Calculated properties

MgCdTe2 (space group Cm) / PBEsol / average volume per atom 33.8 Å^3/atom
HfSe2 (hafnium diselenide) (space group P6_3/mmc) / rSCAN (remark: doubtful) / near-Fermi-level density of states (DOS, window half-width ≈ 0.2 eV) 0.076 states/eV per atom
Mo2CuNiAl8 (space group P4/mmm) / PBE / near-Fermi-level density of states (DOS, window half-width ≈ 0.4 eV) 0.195 states/eV per atom
NiAs-type manganese selenide, uniaxially strained by +1% along [1-100], zero transverse strain / PET-OMat-S (machine-learned potential) / lowest ω_opt(Γ) (< 0 if imaginary) 125.2 cm-1
MgCoSnO4 (space group Pnma) / PBE+U / maximum spin magnetic moment on a single atom 2.720 μB
Li2TaNbO6 (space group R-3) / HSE06@PBE / theoretical energy band gap 4.72 eV
TaNbCrC3 (space group Imm2) / PET-OMat-S (machine-learned potential) (remark: without LO-TO splitting) / highest-frequency Γ mode without LO–TO splitting 676 cm-1
Hf2Sn2S7Se (space group Cm) / r2SCAN / unit cell dimension a 12.83 Å / b-axis length 7.358 Å / c 7.362 Å / theoretical density 5.209 g/cm^3 / mean NN distance 2.553 Å / β angle of the conventional unit cell 124.5 deg
BaPt5 (space group P6/mmm), -1.5% biaxial strain in the (0001) plane / r2SCAN / average volume per atom 19.1 Å^3/atom
Al3PAsSb (space group P3m1) / PBE0@PBE / theoretical minimum direct energy gap 1.960 eV
rock-salt HfN (space group Fm-3m) / LDA / near-Fermi-level density of states (DOS, window half-width ≈ 0.2 eV) 0.292 states/eV per atom / mean magnitude of the group velocity on the Fermi surface 11.28 10⁵ m/s / shear modulus (VRH average) 180.9 GPa / E_Hill 454.3 GPa / elastic stiffness coefficient c11 697.5 GPa / elastic stiffness coefficient c12 116.6 GPa; vs measured: shear modulus 202 GPa (cubic), Young's modulus 464 GPa (NaCl type), C11 679 GPa (295 K, neutron scattering), C12 119 GPa (rock salt)
ZnCdSSe (space group Pm), uniaxial strain ε = +2% along [010] / PBE / effective mass of electrons 0.10 m₀
TiMoAlC (space group P-3m1) / r²SCAN+rVV10 (remark: without LO-TO splitting) / highest-frequency Γ mode without LO–TO splitting 653 cm-1
BiSbSeTe2, ultrathin sheet / PBE / unit cell dimension a 4.275 Å / b-axis length 7.425 Å / mean NN distance 2.976 Å / thickness between the outermost atoms 7.434 Å
ZnSiN2 (zinc silicon nitride) (space group P-6m2) / rev-vdW-DF2 / lowest ω_opt(Γ) (< 0 if imaginary) -328.4 cm-1
SiCO4 (space group P2_1), biaxial ε_∥ = +2.4%, (010) plane / PBEsol / theoretical energy band gap 6.34 eV